Compound  Space group  Method  Result  expt.
cubic GaSn  Pm-3m  r2SCAN meta-GGA  absorption of a small sphere in water (400 to 700 nm) 2.7 μm²/μm³; absorption of a small sphere in water (700 to 1350 nm) 0.92 μm²/μm³  -
orthorhombic BaRhIn3Sn  Pmma  r2SCAN meta-GGA  nearest neighbours (Rh–In) 2.58 Å; nearest neighbours (Rh–Sn) 2.88 Å; nearest neighbours (Ba–Rh) 3.49 Å  -
C7H7Ag2BrO8S  P-1  r²SCAN with spin–orbit coupling  valence spin splitting 0.00 meV; valence spin splitting coefficient α 0.00 eV Å; conduction spin splitting 0.00 meV; conduction spin splitting coefficient α 0.00 eV Å  -
SrPdGe2Si  I4mm  r2SCAN meta-GGA  mean Bader charge (Sr) 1.40 e; mean Bader charge (Pd) -0.85 e; mean Bader charge (Ge) -0.17 e; mean Bader charge (Si) -0.20 e  -
CaAg2  Cmcm  r2SCAN meta-GGA  volume 22.8 Å³ per atom  CaAg2 (Imma): volume 23.05 Å³/atom (diffraction)
monoclinic CaLaB5O10  P21/c  r²SCAN shifted to the HSE06 gap  refractive index at long wavelengths 1.69; electronic permittivity 2.85; refractive index at 589 nm 1.70; birefringence at long wavelengths 0.020; birefringence at 589 nm 0.020; Abbe number 85  -
tetragonal FeNi2Pt  I4/mmm  r2SCAN meta-GGA  site moments (Fe) 3.26 μB; site moments (Ni) 0.84 μB; site moments (Pt) 0.38 μB  -
monoclinic Nb4Ni2In5  P2/m  r2SCAN meta-GGA  resistivity times mean free path along worst axis 30.5 ×10⁻¹⁶ Ω m²  -
orthorhombic Rh3Zn  Cmmm  r2SCAN meta-GGA  states at the Fermi level 0.84 per eV per atom  -
C32H28Cl2CuN4O2  P-1  r²SCAN+rVV10 shifted to the HSE06 gap  refractive index at 589 nm (at 39° from a) 1.73; refractive index at 589 nm (at 32° from c) 1.96; refractive index at 589 nm (at 53° from a) 2.03  -
tetragonal MnCuAu2  I4/mmm  r2SCAN meta-GGA  mean Bader charge (Mn) 1.03 e; mean Bader charge (Cu) 0.25 e; mean Bader charge (Au) -0.64 e  -
rhodochrosite (manganous carbonate)  -  r²SCAN+U  hole mass (in the ab plane) 3.0 m_e; hole mass (along c) 8.4 m_e  -